First-principles data

At the r2SCAN meta-GGA level, GaAlS2 (space group P212121) shows a volume per atom of 22.8 A^3/atom. At the r2SCAN meta-GGA level, α-Y2Si2O7 (space group P-1) shows a volume per atom of 11.9 A^3/atom. In the lab, it shows a volume of 11.89 Å³/atom (diffraction). At the DFT (PBE) level, YAuO2 (space group P63/mmc) shows a volume per atom of 16.8 A^3/atom. At the r2SCAN meta-GGA level, tetragonal CdCuPt2 (space group P4/mmm) shows a volume per atom of 15.2 A^3/atom. According to r²SCAN+rVV10, monoclinic RbSb2 (space group C2/m) has a volume per atom of 37.3 A^3/atom. According to DFT (PBE), cubic SbBO3 (space group P2_13) has a volume per atom of 25.8 A^3/atom. At the vdW-DF-cx level, BiAsP2Se6 (space group P1) shows a volume per atom of 24.7 A^3/atom. At the r2SCAN meta-GGA level, orthorhombic Os2ReU2 (space group Cmcm) (spin-restricted) shows a volume per atom of 17.2 A^3/atom. According to r2SCAN meta-GGA, monoclinic Sc4CoCl5 (space group C2/m) has a volume per atom of 22.1 A^3/atom. At the vdW-DF3-opt2 level, Bi2ScGaO6 (space group Cm) shows a volume per atom of 14.0 A^3/atom. According to r2SCAN meta-GGA, cubic MgHo2O4 (space group Fd-3m) has a volume per atom of 14.1 A^3/atom. At the r2SCAN meta-GGA level, Tl3Bi4O12 (space group R3) shows a volume per atom of 14.7 A^3/atom. At the r2SCAN meta-GGA level, hexagonal ReLiN2 (space group P6_3/mmc) shows a volume per atom of 9.2 A^3/atom. According to r2SCAN meta-GGA, tetragonal Ga3Mn2 (space group P4/m) has a volume per atom of 14.4 A^3/atom. According to r2SCAN meta-GGA, Rb2TaBr6Cl (space group Fd-3m) has a volume per atom of 36.8 A^3/atom. At the r²SCAN+rVV10 level, In2TiBr6 (space group P4/mnc) shows a volume per atom of 29.4 A^3/atom. At the r2SCAN meta-GGA level, orthorhombic WTh2N3 (space group Immm) shows a volume per atom of 15.1 A^3/atom. At the r²SCAN+U level, rhombohedral ScFeY2O6 (space group R3) shows a volume per atom of 12.3 A^3/atom. According to r2SCAN meta-GGA, triclinic Os6W5V5 (space group P1) (spin-restricted) has a volume per atom of 14.5 A^3/atom. According to r2SCAN meta-GGA, tetragonal InRh2La2 (space group P4/mbm) has a volume per atom of 23.4 A^3/atom. At the r2SCAN meta-GGA level, NaBa2CuO3 (space group P4/mmm) shows a volume per atom of 19.2 A^3/atom. According to r2SCAN meta-GGA, cubic AcLaN3 (space group I2_13) has a volume per atom of 15.9 A^3/atom. At the r2SCAN meta-GGA level, orthorhombic Ru4Cu3O12 (space group Cmmm) shows a volume per atom of 11.1 A^3/atom. According to r2SCAN meta-GGA, tetragonal Rh2GdSiB (space group I4mm) has a volume per atom of 14.8 A^3/atom. According to r²SCAN+U, triclinic Mn2CoF6 (space group P-1) has a volume per atom of 12.6 A^3/atom. At the r2SCAN meta-GGA level, hexagonal BaNaSb (space group P-62m) shows a volume per atom of 35.5 A^3/atom. At the r²SCAN+rVV10 level, rhombohedral Cd2P2Se6 (space group R-3) shows a volume per atom of 24.8 A^3/atom. According to r²SCAN+U, alphaII-VO5P has a volume per atom of 11.4 A^3/atom. Experiment gives VO5P (Pnma) a volume of 11.87 Å³/atom (diffraction). At the r2SCAN meta-GGA level, CaGaSiH (space group P3m1) shows a volume per atom of 17.0 A^3/atom. Experimentally, it has a volume of 17.26 Å³/atom (diffraction). According to DFT (PBE), CsBi (space group P3121) has a volume per atom of 56.1 A^3/atom. According to r²SCAN+U, orthorhombic TiMnO4 (space group Pmmm) has a volume per atom of 9.9 A^3/atom. At the r2SCAN meta-GGA level, TiNbSi (space group I4/mmm) shows a volume per atom of 15.8 A^3/atom.